{"formula": "O3-sodium cobalt oxide", "case": "under biaxial strain of +2% in the (0001) plane", "experiment": "unstrained NaCoO2 (R-3m): thermal conductivity = 37 W/(m K) (in the basal plane, 300 K)", "xc": "PBEsol", "lowest zone-centre optic mode frequency (negative when imaginary) [cm^-1]": 193.0, "mean phonon thermal conductivity κ_ph at a temperature of 300 K [W/m·K]": 30.36, "phonon thermal conductivity perpendicular to the c-axis at 300 K [W/m·K]": 39.86, "lattice thermal conductivity κ_L along c at 300 K [W/m·K]": 11.36, "mean κ_lat of the monoisotopic crystal at T = 300 K [W/m·K]": 30.38}
{"formula": "Ba1 Ca2 O2 Sr1 Te2", "sg": "P3m1", "xc": "r2SCAN+D4", "lowest zone-centre optic mode frequency (negative when imaginary) [cm^-1]": 47.82, "average electronic part of the relative permittivity": 4.287, "directionally averaged long-wavelength refractive index": 2.070, "n_e − n_o": -0.025}
{"formula": "damiaoite (PtIn₂)", "case": "[110] axis strained uniaxially by +2.25%", "xc": "WC", "lowest zone-centre optic mode frequency (negative when imaginary) [cm^-1]": 128.6}
{"formula": "Ge7 Si3", "sg": "R3m", "xc": "r²SCAN", "lowest zone-centre optic mode frequency (negative when imaginary) [cm^-1]": 52.27}
{"formula": "Mg2 S3 Te1 Zn2", "sg": "Amm2", "case": "at 2 gigapascals", "xc": "PET-OMat-S (machine-learned potential)", "lowest zone-centre optic mode frequency (negative when imaginary) [cm^-1]": 43.89}
{"formula": "chalcopyrite magnesium silicon nitride", "case": "[110] axis strained uniaxially by +4.5%", "experiment": "unstrained MgSiN2 (Pna21): thermal conductivity = 21.9 W/(m K) (ceramic), thermal conductivity = 23 W/(m K) (polycrystal, 300 K), thermal conductivity = 23 W/(m K) (ceramic, 300 K)", "xc": "r²SCAN", "lowest zone-centre optic mode frequency (negative when imaginary) [cm^-1]": 272.1, "mean phonon thermal conductivity κ_ph at a temperature of 300 K [W/m·K]": 49.73, "phonon thermal conductivity perpendicular to the c-axis at 300 K [W/m·K]": 53.58, "lattice thermal conductivity κ_L along c at 300 K [W/m·K]": 42.03, "mean κ_lat of the monoisotopic crystal at T = 300 K [W/m·K]": 52.27}
{"formula": "Ga2 S2 Te1", "sg": "I4₁md", "case": "[100] axis strained uniaxially by -1.5%", "xc": "r²SCAN", "lowest zone-centre optic mode frequency (negative when imaginary) [cm^-1]": 53.91, "average electronic part of the relative permittivity": 5.883, "directionally averaged long-wavelength refractive index": 2.426}
{"formula": "Mg1 Se4 Tl2", "sg": "P4̄2m", "xc": "r²SCAN", "lowest zone-centre optic mode frequency (negative when imaginary) [cm^-1]": 35.04, "mean phonon thermal conductivity κ_ph at a temperature of 300 K [W/m·K]": 3.011, "phonon thermal conductivity perpendicular to the c-axis at 300 K [W/m·K]": 3.352, "mean κ_lat of the monoisotopic crystal at T = 300 K [W/m·K]": 3.041}
{"formula": "B2 N1 P1", "sg": "R3m", "case": "under biaxial strain of +4.5% in the (101̄0) plane", "xc": "r²SCAN", "lowest zone-centre optic mode frequency (negative when imaginary) [cm^-1]": 311.9}
{"formula": "Cl6 Cs1 Sb1 Zn1", "sg": "P312", "xc": "PET-OMat-S (machine-learned potential)", "lowest zone-centre optic mode frequency (negative when imaginary) [cm^-1]": 24.77}
{"formula": "As1 Ni1 Sc2", "sg": "Amm2", "xc": "HSE06", "lowest zone-centre optic mode frequency (negative when imaginary) [cm^-1]": 134.8}
{"formula": "Mg2Hg2S3Se", "sg": "R3m", "case": "on the lattice of Mg2Cd2S3Se", "xc": "r²SCAN", "lowest zone-centre optic mode frequency (negative when imaginary) [cm^-1]": 19.29}
{"formula": "Cd1 Cl4 Ti2", "sg": "C2/m", "case": "at 2 gigapascals", "xc": "r2SCAN+rVV10", "lowest zone-centre optic mode frequency (negative when imaginary) [cm^-1]": 13.44}
{"formula": "Al1 Co2 Ni1 Pt1 Si1", "sg": "I2₁2₁2₁", "case": "under biaxial strain of -1.5% in the (100) plane, other dimensions fixed", "xc": "PBEsol", "lowest zone-centre optic mode frequency (negative when imaginary) [cm^-1]": 88.84}
{"formula": "Mg4 Se1 Te3", "sg": "R3m", "case": "under biaxial strain of -1.6% in the (0001) plane", "xc": "PBEsol", "lowest zone-centre optic mode frequency (negative when imaginary) [cm^-1]": 27.17, "average electronic part of the relative permittivity": 5.481, "directionally averaged long-wavelength refractive index": 2.341, "n_e − n_o": 0.005}
{"formula": "baddeleyite-type hafnium oxide", "experiment": "thermal conductivity = 1.67 W/(m K) (monoclinic, 311 K)", "xc": "PBEsol", "lowest zone-centre optic mode frequency (negative when imaginary) [cm^-1]": 116.0, "mean phonon thermal conductivity κ_ph at a temperature of 300 K [W/m·K]": 12.32, "mean κ_lat of the monoisotopic crystal at T = 300 K [W/m·K]": 12.36}